formula	symmetry	case	method	result	experimental value
LiAlSe2	Pna21	-	DFT-HSE06	calculated VBM–CBM gap 4.22 eV	band gap 3.6 eV (powder, optical band gap)
Heusler compound Ru2CrSi	-	-	DFT-r2SCAN	compression modulus 271 GPa	-
GeBr4	P21/c	-	r2SCAN+D4	V/N 34.9 Å^3/atom	volume 34.68 Å³/atom (93 K, diffraction)
Ba2NbMoO6	Fm-3m	-	DFT-r2SCAN	enthalpy of formation -2.93 eV per atom	-
AgHgSI	Pmc21	-	r2SCAN+rVV10	V/N 29.2 Å^3/atom	AgHgSI (Pmma): volume 29.06 Å³/atom (diffraction)
La2NiGe3	Fmmm	-	DFT-r2SCAN	enthalpy of formation -0.87 eV per atom	-
MgCl2	R-3m	no spin	DFT-PBE	mass density 1.99 g/cm^3; crystal binding energy relative to isolated atoms 3.36 eV per atom	MgCl2 (chloromagnesite, R-3m): density 2.325 g/cm³
MgCu4Sn-type YMgNi4	-	-	DFT-PBE	V/N 14.3 Å^3/atom	-
BeB2	F-43m	-	DFT-r2SCAN	enthalpy of formation -0.01 eV per atom	BeB2 (phase not stated): formation enthalpy -15.5 kcal/mol (298 K)
Ta2Rh5Sn	P4/mmm	-	DFT-PBE	calculated VBM–CBM gap 0.00 eV	-
Sr2LaNbO6	R3	-	r2SCANh	enthalpy of formation -3.29 eV per atom	-
HgZrTeO6	P42nm	-	r2SCAN+rVV10	enthalpy of formation -1.82 eV per atom	-
Hf2FeCoSb2	I-42d	-	DFT-PBE	maximum atomic magnetic moment μ_max 1.03 μ_B; μ_0M_s 0.10 T; absolute value of the spin polarization at EF 95 %; energy of the lowest non-ferromagnetic order relative to the ferromagnetic state 16 meV per magnetic atom	-
WOCl2	C2/m	-	r2SCAN+rVV10	enthalpy of formation -1.53 eV per atom	WOCl2 (phase not stated): formation enthalpy -648 kJ/mol (298 K)
Hg2ReO4(OH)	P-1	-	r2SCAN+rVV10	total magnetic moment per atom 0.00 Bohr magnetons per atom	-
BiSeCl	Pnma	-	DFT-HSE06	calculated smallest direct gap 2.54 eV	-